hexagonal BiTeF [P63mc] by rVV10 → V/N 27.8 Å^3/atom
rhombohedral ordered GaTe0.5Se0.5 [R3m], P = 8 GPa by SevenNet-0+D3(BJ) (machine-learned potential) (remark: without LO-TO splitting) → highest optical phonon frequency at Γ 337 cm⁻¹
tetragonal Zn3S2Se [I-4m2] by DFT (PBEsol) → directional harmonic mean hole mass ⟨1/mh*⟩⁻¹ 0.320 m0
tetragonal In2AlAs2Sb [I-4m2] by PET-MAD-S 1.6 (machine-learned potential) → bulk modulus K 56 GPa
BaCl2 [P-62m], -1.5% uniaxial strain along [11-20] by HSE06@PBE → theoretical minimum vertical band gap 5.848 eV
trigonal AgGaSeTe [P3m1] by PET-MAD-S 1.6 (machine-learned potential) → V/N 28.3 Å^3/atom
monoclinic Ag3CuNi2Sn2 [Pm] by PET-OMat-S (machine-learned potential) → polycrystalline shear modulus in the Voigt-Reuss-Hill approximation 16.06 GPa, E_VRH 45.76 GPa, νH 0.424, aggregate compressional wave velocity VP 3.579 km/s, transverse elastic wave velocity in the polycrystal 1.299 km/s, Debye temperature ΘD from the average sound velocity 173.7 K
trigonal Al4TeSeS2 [P3m1] by PBE+D3(BJ) → V/N 24.3 Å^3/atom
WS2, sheet, +2% uniaxial strain in its plane, at right angles to a shortest lattice vector by DFT (PBEsol) → ionisation energy 5.75 eV
tetragonal CsAgO [I4/mmm], initial symmetry I4/m by DFT (PBEsol) → mass density 5.404 g/cc, mean NN distance 2.338 Å, a 10.13 Å, c 6.145 Å, closest interatomic contact involving silver 2.035 Å [measured: a = 10.243, c = 6.168 Å; CsAgO (KAgO type, I-4): density = 5.1 g/cm³ (directly measured density)]
trigonal ordered Sn0.2Si0.8C [P3m1], biaxially strained by -1.2% in the (0001) plane by GFN1-xTB (tight binding) → E(ε) − E(0) 5.327 meV/atom, average in-plane stress (σxx + σyy)/2 (tensile > 0) -6.227 GPa
trigonal Sb2SSe2 [P3m1], P = 3 GPa by HSE06 hybrid DFT → theoretical electronic band gap 0.44 eV [measured: Sb2SSe2 (alloy, Pnma): band gap = 1.25 eV (nanostructure, optical absorption)]
trigonal SiC [P3m1] by SevenNet-0 (machine-learned potential) → elastic stiffness c44 106.6 GPa, νH 0.254, HV (empirical estimate) 18.37 GPa, aggregate compressional wave velocity VP 10.78 km/s, transverse elastic wave velocity in the polycrystal 6.193 km/s, Debye temperature ΘD from the average sound velocity 935.3 K [measured: SiC (3C, F-43m): Debye temperature = 1200 K; SiC (phase not stated): Poisson's ratio = 0.16 (ceramic, hot pressed), Knoop hardness = 2500 kgf/mm² (CVD), longitudinal speed of sound = 12.2 km/s (ceramic, average over several tests, plate impact tests), transverse speed of sound = 7.43 km/s (ultrasonic)]
rhombohedral Ca2F3Cl [R3m], P = 2 GPa by DFT (PBEsol) (remark: doubtful) → directional harmonic mean hole mass ⟨1/mh*⟩⁻¹ 1.931 m0
rhombohedral MnS [R-3m], (0001) biaxial strain, ε∥ = -3.6%, ε⊥ = 0 by DFT-LDA → maximum site-projected spin moment 4.218 Bohr magnetons [measured: unstrained MnS (α, Fm-3m): ordered moment = 5 μB (for Mn, low temperature, neutron diffraction)]
triclinic Al4AsPSb2 [P1] by PET-OMat-S (machine-learned potential) → polycrystalline shear modulus in the Voigt-Reuss-Hill approximation 34.83 GPa, E_VRH 87.42 GPa, largest normal-mode wavenumber at the simulation cell's Brillouin-zone center 388.8 cm⁻¹, energy difference ΔE with respect to the Pm arrangement having 46% dissimilar-atom pairs 4.799 meV/atom, νH 0.255, HV (empirical estimate) 5.259 GPa
orthorhombic Al2B2N3As [Pmm2] by DFT (PBEsol) → electronic DOS in a window of about ±0.2 eV centered on the Fermi energy 0.165 states/eV per atom
Ga2AlPAs2 [I-4m2] by PET-OMAD-S (machine-learned potential) → heat of formation -0.37 eV atom⁻¹
monoclinic IrCu5 [C2/m] by DFT (PBEsol) → heat of formation 0.07 eV atom⁻¹
A15 Nb3Sn [Pm-3n] by DFT (PBEsol) → V/N 18.2 Å^3/atom [measured: volume = 18.49 Å³/atom (diffraction)]
tetragonal Cd2ZnSe3 [I-4m2] by MS2 → V/N 26.4 Å^3/atom
orthorhombic ordered Sn0.25Si0.75 [Fmm2], under +1.8% shear between [100] and [001] by DFT-LDA → E(ε) − E(0) 1.023 meV/atom, shear stress σs 0.766 GPa
hexagonal NbCu [P-6m2] by DFT (PBE) → heat of formation 0.23 eV atom⁻¹
tetragonal AgCuIn4 [I422] by SevenNet-l3i5 (machine-learned potential) → V/N 21.9 Å^3/atom